Calculated properties

When ThFe2Ge2 (I4/mmm) is calculated with r2SCAN meta-GGA, the atomic volume is 17.8 Å3/atom.
We ran r2SCAN meta-GGA on Heusler Co2MnSi (Fm-3m) and found that its atomic volume is 10.9 Å3/atom. Experiment gives Co2MnSi (Fm-3m) a volume of 11.09 Å³/atom (diffraction).
We ran r2SCAN meta-GGA on CrO (P42/mmc, tetragonal) and found that its atomic volume is 11.5 Å3/atom.
When FeF3 (P6322, hexagonal) is calculated with r2SCAN+U, the atomic volume is 11.8 Å3/atom. In experiments on FeF3 (R-3c), the volume is 12.98 Å³/atom (diffraction).
When ZrNi4Be (P6/mmm, hexagonal) is calculated with r2SCAN meta-GGA, the atomic volume is 11.9 Å3/atom.
When MnMo2Cl6 (P42/mmc) is calculated with r2SCAN+U, the atomic volume is 24.9 Å3/atom.
When KMn4Ru2Te2 (I4/mmm, tetragonal) is calculated with r2SCAN meta-GGA, the atomic volume is 20.6 Å3/atom.
When FeZrF6 (Immm) is calculated with r2SCAN+U, the atomic volume is 16.9 Å3/atom.